AuCoSi2 (space group Pmn2_1, orthorhombic) by DFT (PBEsol) → volume per atom 14 A^3/atom
L10 CoNi (space group P4/mmm) by DFT (LDA) → volume per atom 10 A^3/atom
zirconium digermanide (space group P2_1/m, monoclinic) by DFT (PBEsol) → volume per atom 18 A^3/atom [expt.: ZrGe2 (Cmcm): volume = 17.78 Å³/atom (diffraction)]
SnHfSi2O8 (space group P-1, triclinic) by MACE-MPA-0 (machine-learned potential) → volume per atom 10 A^3/atom
lutetium fluoride (space group P-3c1, trigonal) by PET-MAD-S 1.6+D3(BJ) (machine-learned potential) → volume per atom 11 A^3/atom
ordered K0.8Na0.2Cl (space group R-3m, rhombohedral) by DFT (PBE) → volume per atom 30 A^3/atom
Sr2AlNbO6 (space group P4/mmm) by DFT (PBEsol) → volume per atom 12 A^3/atom
Cd3SSeTe (space group Cm, monoclinic) by Stillinger-Weber (force field) → volume per atom 29 A^3/atom